First-principles data

Calculations on tetragonal HfO4Zr (space group P-4m2, tetragonal) with BLYP yield a cell volume per atom of 11.9 Å³/atom.
Calculations on cubic Ga3Y (space group Pm-3m, cubic) with r2SCAN meta-GGA yield a cell volume per atom of 19.2 Å³/atom.
With DFT (PBEsol), we obtain for trigonal O9RuSr3TiZr (space group P3m1, trigonal) a cell volume per atom of 12.5 Å³/atom.
With MACE-MPA-0 (machine-learned potential), we obtain for TaNbV3Mn (space group R3m) a cell volume per atom of 14.8 Å³/atom.
Calculations on α-ClCs (space group Pm-3m, cubic) (under biaxial strain of -0.75% in the (001) plane) with DFT (PBEsol) yield a cell volume per atom of 33.4 Å³/atom. As measured, unstrained ClCs (Pm-3m) has a volume of 34.84 Å³/atom (diffraction).
With PBE+D3, we obtain for hexagonal AlBNP (space group P-6m2, hexagonal) a cell volume per atom of 14.8 Å³/atom.
Calculations on tetragonal AgCdHf2 (space group P4mm, tetragonal) with DFT (PBE) yield a cell volume per atom of 20.9 Å³/atom.
Calculations on Sn2GeSi (space group P3m1) (+3% uniaxial strain along [0001]) with PET-OMAD-S (machine-learned potential) yield a cell volume per atom of 27.9 Å³/atom.
With CHGNet 0.3.0 (machine-learned potential), we obtain for cubic Ti (space group Fm-3m, cubic) a cell volume per atom of 17.4 Å³/atom. Experimentally, Ti (P63/mmc) has a volume of 17.66 Å³/atom (diffraction).
With r2SCAN meta-GGA, we obtain for orthorhombic As5Ta3 (space group Pmmm, orthorhombic) a cell volume per atom of 17.1 Å³/atom.
Calculations on monoclinic Cd3Cr8NiO16 (space group Cm, monoclinic) with PBE+U yield a cell volume per atom of 11.7 Å³/atom.
Calculations on rhombohedral Cd4SSeTe2 (space group R3m, rhombohedral) (under biaxial strain of +3% in the (0001) plane) with Stillinger-Weber (force field) yield a cell volume per atom of 31.1 Å³/atom.
Calculations on In4Te2SeS (space group Cm) (-1.5% biaxial strain in the (100) plane) with DFT (PBE) yield a cell volume per atom of 30.6 Å³/atom.
With MACE-MPA-0 (machine-learned potential), we obtain for CaWO4 (space group I41/a) (-3% biaxial strain in the (001) plane) a cell volume per atom of 13.2 Å³/atom. As measured, unstrained CaWO4 (I41/a) has a volume of 13.03 Å³/atom (diffraction).
With Stillinger-Weber (force field), we obtain for HgZnS2 (space group P63mc) (P3m1 order with 50% unlike pairs) a cell volume per atom of 22.3 Å³/atom.
Calculations on monoclinic CoNiO2 (space group P2/m, monoclinic) with DFT (PBE) yield a cell volume per atom of 9.3 Å³/atom.